{"compound": "MnGa2O4", "space_group": "C2/m", "system": "(010) surface, 7.5 Å film", "method": "vdW-DF-cx", "remark": "not the ground state; doubtful: it includes the strain energy of another functional's geometry", "E_surf [J m-2]": 1.5}
{"compound": "PbSnTe₂", "space_group": "R3m, No. 160", "system": "point defect Sn(Pb)⁰, 28-site supercell, all Δμ = 0 relative to the elemental phases", "method": "r²SCAN", "formation energy [eV]": 0.5}
{"compound": "La₅YNi₄Au₄", "space_group": "P1̄, No. 2", "method": "r²SCAN", "atomic volume [Å³ per atom]": 23}
{"compound": "In3Al2N4As", "space_group": "Cm", "system": "B substituting for Al (next to 1 N), 1 in 6", "method": "HSEsol", "electronic DOS in a window of about ±0.4 eV centered on the Fermi energy [states/eV per atom]": 0.039}
{"compound": "Hg₂Zn₃Se₄Te", "space_group": "Cm, No. 8", "system": "point defect Al(Hg) (site 2 of 2), on 1 of 6 sublattice sites", "method": "r²SCAN+SOC", "remark": "doubtful: it includes the strain energy of another functional's geometry", "substitution energy E_sub [eV]": -1.0}
{"compound": "ordered TiSi₀.₇₅Ge₀.₂₅", "space_group": "P2/m, No. 10", "system": "point defect V(Si)⁰ (site 3 of 3), cell size N_atoms = 32", "method": "GGA-PBEsol", "electronic DOS in a window of about ±0.4 eV centered on the Fermi energy [states/eV per atom]": 0.669}
{"compound": "ScMnGe", "space_group": "P4/nmm, No. 129", "method": "GGA-PBEsol", "softest optical mode frequency at q = 0 (negative if unstable) [cm⁻¹]": 126.5}
{"compound": "NaCl-type potassium hydride", "method": "r²SCAN+D3(BJ)", "bulk modulus B0 [GPa]": 16, "lab value": "bulk modulus = 15.6 GPa (powder, high-pressure X-ray diffraction)"}
{"compound": "SrMg2PtSi", "space_group": "I4mm", "system": "(100) surface, 8.8 Å film", "method": "GGA-PBEsol", "E_surf [J m-2]": 1.1}
{"compound": "ruthenium monoboride (RuB)", "space_group": "P6̄m2, No. 187", "system": "point defect Pt(Ru), on 1 of 18 sublattice sites", "method": "TM", "remark": "doubtful: it includes the strain energy of another functional's geometry", "substitution energy E_sub [eV]": 0.9}
{"compound": "In₅Al₂N₃As₄", "space_group": "R3m, No. 160", "method": "PET-OMat-S (machine-learned potential)", "single-crystal elastic constant C44 [GPa]": 27.49, "VRH Poisson's ratio": 0.307, "hardness (Vickers, empirical estimate) [GPa]": 4.748}
{"compound": "TiAu₃Zn₂(110)", "space_group": "P4/mmm, No. 123", "system": "t_film = 10.8 Å", "method": "GGA-PBEsol", "remark": "doubtful", "near-EF spin polarization [%]": 4.04}
{"compound": "AgTlI₂(100)", "space_group": "I4/mcm, No. 140", "system": "t_film = 4.1 Å", "method": "sX-LDA", "computed band gap [eV]": 2.7}
{"compound": "SnHg3Se4", "space_group": "I-42m", "method": "PET-OMAD-S (machine-learned potential)", "atomic volume [Å³ per atom]": 31}
{"compound": "aluminum monoxycarbide (Al₂CO)", "space_group": "P4̄m2, No. 115", "system": "point defect V(C)⁰, cell size N_atoms = 32", "method": "DD-RSH-CAM", "computed HOMO-LUMO gap [eV]": 0.893}
{"compound": "Cu₆SbAsSe₈", "space_group": "Amm2, No. 38", "method": "GGA-PBEsol", "electronic DOS in a window of about ±0.4 eV centered on the Fermi energy [states/eV per atom]": 0.521, "enthalpy of mixing ΔH_mix from the Pmm2 end members Cu₃AsSe₄ and Cu₃SbSe₄ [meV per atom]": 1.796}
{"compound": "Co₄NiCu(112̄0)", "space_group": "P3m1, No. 156", "system": "t_film = 3.7 Å", "method": "vdW-DF", "WF [eV]": 4.1}
{"compound": "Ti2Ni2Sn", "space_group": "P42/mnm", "system": "(100) surface, 10.1 Å film", "method": "HSE", "WF [eV]": 3.7}
{"compound": "Hf5S8Se2", "space_group": "C2/m", "system": "sheet, 2 layers", "method": "r²SCAN+D3(BJ)", "ionisation energy [eV]": 6.4}
{"compound": "Mo₂PtAl₉", "space_group": "R3, No. 146", "system": "point defect Al(Mo)⁰ (next to 9 Al and 3 Pt), 48-site supercell, all Δμ = 0 relative to the elemental phases", "method": "PET-OMAD-S (machine-learned potential)", "formation energy [eV]": -0.7}
{"compound": "Mg₃Zn₈Ga", "space_group": "Cm, No. 8", "system": "point defect V(Zn)⁰ (site 4 of 6), 36-site supercell, all Δμ = 0 relative to the elemental phases", "method": "DFT-LDA", "remark": "doubtful: it includes the strain energy of another functional's geometry", "formation energy [eV]": 1.0}
{"compound": "Zr₃N₂", "space_group": "Immm, No. 71", "method": "HSE12s", "atomic volume [Å³ per atom]": 14}
{"compound": "Ir₃NiB₃", "space_group": "R3̄, No. 148", "method": "BEEF-vdW", "ΔHf [eV/atom]": -0.2}
{"compound": "HfTa₂Nb₃N₆", "space_group": "P6̄m2, No. 187", "system": "point defect Nᵢ⁰, 48-site supercell, all Δμ = 0 relative to the elemental phases", "method": "r²SCAN+SOC", "remark": "doubtful: it includes the strain energy of another functional's geometry", "formation energy [eV]": 4.4}